Calculated properties

Task: estimate the rev-vdW-DF2 result for tantalum diselenide (space group P6_3/mmc, #194).
Answer: V/N 22.5 Å^3/atom
When it is measured, the volume is 21.58 Å³/atom (diffraction).

Task: estimate the r2SCAN result for copper monoselenide (space group F-43m, #216).
Answer: V/N 20.2 Å^3/atom
When CuSe (P63/mmc) is measured, the volume is 19.31 Å³/atom (diffraction).

Task: estimate the CHGNet 0.3.0 (machine-learned potential) result for barium yttrium tantalate (space group P4/mmm, #123) (+2% axial strain along [110] at fixed cross-section).
Answer: E_strain 4.305 meV per atom and longitudinal stress in uniaxial tension (+) or compression (−) 4.195 GPa

Task: estimate the PBEsol result for Cd5Sn (space group R32, #155) ((0001) biaxial strain, ε = +2%).
Answer: lattice constant a 5.399 Å, cell length c 15.90 Å, density 8.448 g/cm³, mean nearest-neighbour (NN) spacing 3.088 Å, minimum first-shell distance around Sn 3.117 Å and longest Sn bond length in the first coordination shell 3.213 Å

Task: estimate the r2SCAN result for MnTi2O4 (space group Fd-3m).
Answer: density 4.535 g/cm³, mean nearest-neighbour (NN) spacing 2.023 Å, lattice constant a 8.567 Å and avg. NN distance at the Ti site (6 neighbors) 2.056 Å
When MnTi2O4 (Fd-3m) is measured, the density is 4.37 g/cm³ (spinel, pycnometry) and a = 8.6 Å (spinel, powder).

Task: estimate the PBEsol result for LiScAs2O7 (space group C2, #5) (-1.2% [100] uniaxial strain) (remark: doubtful).
Answer: directional harmonic mean hole mass ⟨1/m_h*⟩⁻¹ 3.972 m0

Q: What does r2SCAN give for WMo2 (space group P-3m1, #164)?
A: The V/N is 15.7 Å^3/atom.

Task: estimate the PBE result for CrFeZnAl (space group P4mm, #99).
Answer: lattice constant a 3.074 Å, cell length c 5.665 Å, density 6.213 g/cm³ and mean nearest-neighbour (NN) spacing 2.568 Å

Q: What does SevenNet-l3i5 (machine-learned potential) give for Ca2AlTaO6 (space group I4/m, #87) (-2% [100] uniaxial strain)?
A: The E_strain is 3.200 meV per atom and the longitudinal stress in uniaxial tension (+) or compression (−) is -4.485 GPa.

Q: What does PBEsol give for Mg4TiSiO8 (space group P3m1, #156) (remark: doubtful)?
A: The conduction-band effective mass is 7.53 m0.

Task: estimate the PET-OMat-S (machine-learned potential) result for LaCeAl2Sn2 (space group P-6m2).
Answer: V/N 26.2 Å^3/atom

Q: What does LDA give for defect chalcopyrite zinc gallium selenide (space group I-4, #82) ((001) biaxial strain, ε = +2%)?
A: The directional harmonic mean hole mass ⟨1/m_h*⟩⁻¹ is 0.274 m0, the E_strain is 3.651 meV per atom and the direction-averaged in-plane stress σ_ip (positive for tension) is 1.230 GPa.

Q: What does r2SCAN give for a two-dimensional structure of ordered TaWS2Te1.5Se0.5?
A: The N(E) within ~0.2 eV of E_F is 0.555 states/eV per atom.

Q: What does PET-MAD-S 1.6 (machine-learned potential) give for AgZnSi (space group P-6m2, #187)?
A: The ΔE_f is 0.28 eV/atom.

Task: estimate the PBEsol result for ordered Al0.5Ga0.5P (space group P-4m2, #115) ((001) biaxial strain, ε = -2%).
Answer: directional harmonic mean hole mass ⟨1/m_h*⟩⁻¹ 0.286 m0, E_strain 7.211 meV per atom and direction-averaged in-plane stress σ_ip (positive for tension) -2.847 GPa

Q: What does HSE06 give for Ca2TiSnO6 (space group P4/mmm, #123) (in the unit cell of Pb2TiSnO6)?
A: The calculated energy gap is 3.20 eV.